Computed values

When Zr$_2$Zn$_3$In (space group Pmm2, No. 25) is calculated with AM05, the cell volume per atom is 17.9 Å³ per atom. We ran r2SCAN+D3(BJ) on SrCaP (space group P2/m, No. 10) and found that its cell volume per atom is 37.9 Å³ per atom. We ran DFT (r2SCAN) on Al4NP3 (space group Amm2) (remark: doubtful: the gap is so narrow that the bands may be crossed or inverted) and found that its calculated band-gap energy is 0.11 eV. When HfSnSe$_4$ (space group P$\bar{3}$m1, No. 164) (m/n superlattice, m = 1, n = 1) is calculated with PET-MAD-S 1.6+D3(BJ) (machine-learned potential), the directionally averaged lattice thermal conductivity κ$_L$ at 300 K is 5.426 W/mK, the κ$_{lat}$ ⊥ c at 300 K is 7.783 W/mK, the c-axis lattice thermal conductivity at 300 K is 0.711 W/mK and the mean phonon thermal conductivity κ$_{ph}$ at 300 K, excluding phonon-isotope scattering is 5.521 W/mK. We ran PET-MAD-S 1.6 (machine-learned potential) on CdZnSSe (space group P3m1, No. 156) (under biaxial strain of -1.6% in the (0001) plane) and found that its lowest Γ-point phonon frequency excluding acoustic modes (imaginary reported as negative) is 25.75 cm^-1. When KRbMgZn$_2$Se$_4$ (space group Cm, No. 8) is calculated with DFT (r2SCAN), the cell volume per atom is 25.9 Å³ per atom. When CsO (space group Cmce) (+1.5% uniaxial strain along [010]) is calculated with DFT (r2SCAN), the energy difference ΔE with respect to the unstrained lattice is 0.561 meV atom⁻¹ and the tension-positive uniaxial stress is 0.452 GPa. When ZnS (space group P3m1) (+2.4% biaxial strain in the (0001) plane) is calculated with SevenNet-l3i5 (machine-learned potential), the energy difference ΔE with respect to the unstrained lattice is 9.554 meV atom⁻¹ and the average in-plane stress (tensile positive) is 3.040 GPa. We ran SevenNet-l3i5 (machine-learned potential) on Rb2Li2ThO4 (space group C2/m) and found that its E$_f$ is -2.28 eV atom⁻¹. When Ga$_3$AlP$_2$Bi$_2$ (space group P3m1, No. 156) is calculated with r2SCAN+rVV10, the density of states within about 0.2 eV of the Fermi energy is 0.093 states/eV per atom. When monteponite (cadmium oxide) (+2.4% biaxial strain parallel to (001), zero out-of-plane strain) is calculated with PET-OMat-S (machine-learned potential), the energy difference ΔE with respect to the unstrained lattice is 12.14 meV atom⁻¹ and the average in-plane stress (tensile positive) is 5.575 GPa. In experiments on Ga (Cmcm), the volume is 18.68 Å³/atom (257 K, diffraction). When gallium (space group R$\bar{3}$m, No. 166) is calculated with hybrid DFT (HSE06), the cell volume per atom is 22.2 Å³ per atom. When TaWV$_2$S$_8$ (space group Pmm2, No. 25) is calculated with rVV10, the net magnetic moment μ is 0.15 μ_B/atom. We ran rVV10 on rhombohedral ordered VS0.5Se0.5Te (space group R3m) (cell parameters taken from Zr2SSeTe2) and found that its average nearest-neighbor distance is 2.658 angstrom and its mean distance between the V site and its first-shell neighbors is 2.652 angstrom. We ran CHGNet 0.3.0 (machine-learned potential) on BaSrCa$_4$La$_2$Ni$_2$ (space group I4/mmm, No. 139) and found that its highest phonon frequency at q = 0 for the cell used in the calculation is 163.3 cm^-1 and its alloy formation enthalpy from the P4/mmm parent compounds SrCa$_2$LaNi and BaCa$_2$LaNi is 0.351 meV atom⁻¹. When MgZr$_2$Al (space group P4/mmm, No. 123) is calculated with DFT (LDA), the B$_0$ is 87 GPa.